| Compound | Symmetry | System | lab value | Functional | Remark | Average volume per atom [Å^3/atom] |
|---|---|---|---|---|---|---|
| Ru₂AgCu₃ | Amm2 | - | - | PET-OMat-S (machine-learned potential) | - | 14 |
| In2Ga5N5Sb2 | R3m | - | - | DFT-PBEsol | - | 16 |
| ordered Mg₀.₂₅Hg₀.₂₅Zn₀.₅Te | Amm2 | (010) in-plane biaxial strain of -1% | - | DFT (r2SCAN) | - | 31 |
| ZrPdNiAl | P-6m2 | - | - | DFT (r2SCAN) | - | 16 |
| CBr2Se4 | Pna21 | +1.5% uniaxial strain along [010] | unstrained CBr2Se4 (Pna21): volume = 26.82 Å³/atom (diffraction) | rVV10 | doubtful: it relaxed to a cell whose proportions differ from the given one's by over 8% | 27 |
| IrSi₂ | Fm-3m | - | - | SevenNet-0 (machine-learned potential) | - | 16 |
| PbCaSn2O6 | P4/mmm | - | - | PBEsol+D3 | - | 13 |
| carbon dioxide | P4₂/mnm | 6 GPa | CO2 (Pa-3) at ambient pressure: volume = 14.82 Å³/atom (150 K, diffraction) | optB88-vdW | - | 11 |
| In9SnBi2 | P4/mmm | - | - | PET-OMat-S (machine-learned potential) | - | 29 |
| La4Pd3Rh | P-1 | +2% biaxial strain in the (001) plane | - | DFT-PBEsol | - | 24 |
| L12 Fe3Pt | Pm-3m | - | volume = 12.97 Å³/atom (diffraction) | PET-OMat-S (machine-learned potential) | - | 13 |
| NiCu₉ | Cm | - | - | MEAM (force field) | - | 12 |
| Ti₅V₂ | I4/mmm | - | - | PET-OMat-S (machine-learned potential) | - | 16 |
| 9R perovskite barium metasilicate | - | (0001) in-plane biaxial strain of +0.75% | - | DFT (r2SCAN) | - | 12 |
| In₃PAsSb | Pm | (001) in-plane biaxial strain of +2% | - | DFT (r2SCAN) | - | 31 |
| Cs₂NiBi₂ | Cmcm | - | - | PET-OMat-S (machine-learned potential) | - | 41 |